Formula	Symmetry	System	Functional	Remark	Result	experiment
tetragonal Fe$_{2}$CoNi$_{2}$	I4mm	-	PBEsol	-	a 2.429 Å; lattice parameter c 18.10 Å; volumetric mass density 8.955 g cm⁻³; mean NN distance 2.429 Å	-
cubic Y$_{2}$Si$_{2}$O$_{7}$	Fd$\bar{3}$m	external pressure of 6 GPa	rSCAN	-	cell volume per atom 9.8 Å³ per atom	Y2Si2O7 (C2/m) at ambient pressure: volume 12.92 Å³/atom (280 K, diffraction)
Ba2SnZrO6	P4/mmm	on the lattice of Ba2SnTiO6	PBE	-	mean NN distance 2.220 Å; mean distance between the zirconium site and the 6 closest atoms 2.062 Å	-
InLi3O2	Cmce	-	SevenNet-0 (machine-learned potential)	doubtful: it relaxed to a cell whose proportions differ from the given one's by over 8%	lowest zone-center optical phonon frequency (negative if imaginary) -137.3 cm^-1	-
tetragonal PbCuO$_{2}$	P4mm	-	LDA	-	calculated E$_{gap}$ 0.00 eV	-
cubic Mn$_{3}$Pt	Pm$\bar{3}$m	-	PBEsol	not the ground state	elastic constant C$_{44}$ 249.1 GPa; largest single-site spin moment (m$_{max}$) 0.567 Bohr magnetons; isotropic Poisson ratio (VRH) 0.229; aggregate compressional wave velocity V$_{P}$ 6.543 km/s; polycrystalline shear wave velocity 3.878 km/s; θ$_{D}$^el 565.2 K	ordered moment 3 μB (for Mn, give or take 0.3, at 77 K, by neutron diffraction, on a powder)
rock-salt BaS	Fm-3m	+1% uniaxial strain along [001]	PBEsol	without LO-TO splitting	highest optical phonon frequency at Γ 150 cm^-1	unstrained BaS (Fm-3m): highest zone-centre phonon 150 cm⁻¹ (infrared reflection TO mode)
In5AlAs6	P-4m2	-	PET-MAD-S 1.6 (machine-learned potential)	-	formation energy per atom -0.41 eV atom⁻¹	-
hexagonal Mn$_{2}$Cu$_{3}$Ga	P6$_{3}$/mmc	-	PBE	-	a 4.875 Å; lattice parameter c 7.820 Å	-
Zr4CN3	Pm-3m	-	PBEsol	-	density of states within about 0.2 eV of the Fermi energy 0.292 states/eV per atom	-
tetragonal CaGeCl$_{4}$	P4/nmm	-	rev-vdW-DF2	-	formation energy per atom -1.59 eV atom⁻¹	-
rhombohedral Ni$_{4}$In$_{7}$Sb	R3m	-	LDA	-	density of states within about 0.4 eV of the Fermi energy 0.410 states/eV per atom	-
hexagonal WMoSe$_{4}$	P$\bar{6}$m2	-	PBEsol0	-	calculated E$_{g}$ (direct) 2.518 eV	WMoSe4 (alloy, P63/mmc): smallest direct gap 1.56 eV (optical absorption at room temperature)
cubic perovskite RbZnF$_{3}$	Pm$\bar{3}$m	+0.5% (111) biaxial strain	HSE06@PBE	-	calculated E$_{g}$ (direct) 6.991 eV	-
trigonal Cu$_{2}$InAlO$_{4}$	P$\bar{3}$m1	uniaxial ε_[0001] = -1.5%, ε$_{⊥}$ = 0	PBE+D3(BJ)	-	calculated E$_{g}$ (direct) 1.356 eV	-
cubic In$_{6}$PtGe$_{2}$O$_{9}$	Fm$\bar{3}$m	-	PBE	-	a 10.22 Å; volumetric mass density 7.290 g cm⁻³; mean NN distance 2.055 Å; minimum first-shell distance around O 1.780 Å; longest center-to-vertex distance in the O coordination polyhedron 2.647 Å	a = 10.06 Å (single crystal, diffraction)
beta-PbF$_{2}$	-	-	MS2	-	cell volume per atom 17.0 Å³ per atom	volume 17.46 Å³/atom (diffraction)
tetragonal KBaI$_{3}$	P4/mbm	-	PW91	-	bulk elastic modulus 13 GPa	-
bazirite (BaZrSi$_{3}$O$_{9}$)	-	using the BaTiSi$_{3}$O$_{9}$ cell parameters	HSEsol	-	calculated E$_{g}$ (direct) 6.721 eV	-
orthorhombic CaCuOSe	Pmmm	-	PBE+U	-	mean magnitude of the group velocity on the Fermi surface 4.695 10⁵ m/s	-
tetragonal PdHgPb$_{4}$	I422	-	PBE	without LO-TO splitting	highest optical phonon frequency at Γ 134 cm^-1	-
trigonal Na$_{13}$LiMn$_{2}$O$_{9}$	P3	-	PBE+U	-	cell volume per atom 14.5 Å³ per atom	-
rhombohedral NaLiNb$_{2}$O$_{6}$	R3	+3.6% (0001) biaxial strain, out-of-plane dimension fixed	mBJ	-	conduction-band effective mass 1.63 mₑ	-
rhombohedral InB$_{3}$N$_{2}$As$_{2}$	R3m	-	LDA	doubtful: it includes the strain energy of another functional's geometry	formation energy per atom -0.19 eV atom⁻¹	-
K2OsCl4Br2	Imm2	-	PBE	-	magnetic moment 0.22 μB/atom	-
delafossite AgAlO$_{2}$	R$\bar{3}$m	-	LDA	without LO-TO splitting	highest optical phonon frequency at Γ 718 cm^-1	highest zone-centre phonon 711 cm⁻¹ (3-layer polytype, powder, Raman)
NiCu	I41/amd	-	EAM (force field)	-	cell volume per atom 11.3 Å³ per atom	-
tetragonal LiCuH$_{2}$	P4/mmm	-	PET-MAD-S 1.6 (machine-learned potential)	without LO-TO splitting	highest optical phonon frequency at Γ 1109 cm^-1	-
trigonal Hg$_{2}$SSe	P3m1	-3.6% (0001) biaxial strain, out-of-plane dimension fixed	PBEsol	doubtful	strain energy 30.55 meV/atom	-
orthorhombic CrNbS$_{4}$	Cmmm	uniaxial ε_[001] = +2%, ε$_{⊥}$ = 0	PBEsol	-	mean NN distance 2.345 Å; minimum first-shell distance around Cr 2.307 Å; longest center-to-vertex distance in the Cr coordination polyhedron 2.367 Å	-
Ta2O5	Pbam	-	PBEsol	-	cell volume per atom 17.4 Å³ per atom	Ta2O5 (Pmmm): volume 12.73 Å³/atom (diffraction)
tetragonal Sr$_{4}$Al$_{2}$TaNbO$_{12}$	I4/mmm	-	PBE	-	formation energy per atom -2.97 eV atom⁻¹	-